Within DFT-r2SCAN, MgAgAsO4 (Cmcm) is found to have a cell volume per atom of 12.0 Å^3/atom.
Na2SbInTe4 (P2/m) was studied in DFT-PBEsol, where its cell volume per atom equals 30.2 Å^3/atom.
AuCuHgSnS4 (I-4) was studied in DFT-r2SCAN, where its cell volume per atom equals 22.7 Å^3/atom.
As measured, TiS2 (P-3m1) has a volume of 19.14 Å³/atom (diffraction). Within optB88-vdW, TiS2 (C2/m) is found to have a cell volume per atom of 19.2 Å^3/atom.
Within HSE06+D3(BJ), VSn2Se6 (R-3) (remark: not the ground state; doubtful) is found to have a cell volume per atom of 22.6 Å^3/atom.
Within DFT-PBEsol, Ti3Ir2NiSi3 (P-62m) is found to have a cell volume per atom of 13.6 Å^3/atom.
Within DFT-r2SCAN, La4NiPt3Si4 (C2) (external pressure of 0.5 GPa) is found to have a cell volume per atom of 21.7 Å^3/atom.
Within DFT-r2SCAN, W2Ni6MgZn3 (I4mm) is found to have a cell volume per atom of 12.4 Å^3/atom.